DFT results

* YGa2N3 in Cm: PET-OMAD-S (machine-learned potential) volume 13.4 Å³ per atom
* SSeSn3Te in No. 44: PET-OMat-S (machine-learned potential) volume 28.8 Å³ per atom
* body-centered tetragonal Sn in No. 139, uniaxial [100] strain of -2.4%: SCAN volume 26.6 Å³ per atom [experiment: unstrained Sn (I4/mmm): volume 29.51 Å³/atom (diffraction)]
* PdSi4Ti2Zr in No. 6: DFT-PBEsol volume 15.2 Å³ per atom
* InN6Sc4Y in No. 38: DFT-PBEsol volume 13.9 Å³ per atom
* ordered Cd0.5Hg0.5S0.5Se0.5 in No. 160, uniaxial [0001] strain of +1.6%: LAK volume 29.2 Å³ per atom
* CsCl-type AuCs: PET-OMAD-S+D3(BJ) (machine-learned potential) volume 32.5 Å³ per atom [experiment: volume 38.71 Å³/atom (diffraction)]
* BaO2Sn in No. 99, (001) plane strained biaxially by -1.5%: PBE+D3 volume 18.8 Å³ per atom
* BiGeSb3Se7 in No. 156: DFT (LDA) volume 25.1 Å³ per atom
* defect chalcopyrite CdIn2Te4 in I-4: DFT-r2SCAN volume 36.4 Å³ per atom [experiment: volume 34.10 Å³/atom (diffraction)]
* SnGe2O6 in C222: DFT-PBEsol volume 18.5 Å³ per atom
* CdF6Sn in No. 148, (0001) plane strained biaxially by +1.5%: PET-MAD-S 1.6 (machine-learned potential) (remark: doubtful: it relaxed to a cell whose proportions differ from the given one's by over 8%) volume 15.2 Å³ per atom [experiment: unstrained CdF6Sn (R-3): volume 15.06 Å³/atom (diffraction)]
* monoclinic Cr3Te4, (010) plane strained biaxially by -1%: DFT-PBE volume 24.4 Å³ per atom
* BeCd2HgTe4 in No. 6, (010) plane strained biaxially by -1.5%: PET-MAD-S 1.6 (machine-learned potential) volume 31.1 Å³ per atom
* tetragonal CsO2, under 1 GPa pressure: DFT-PBE volume 23.2 Å³ per atom [experiment: CsO2 (I4/mmm) at ambient pressure: volume 24.55 Å³/atom (diffraction)]
* MoTa in No. 65, (100) plane strained biaxially by +2.25%: PET-OMat-S (machine-learned potential) volume 17.3 Å³ per atom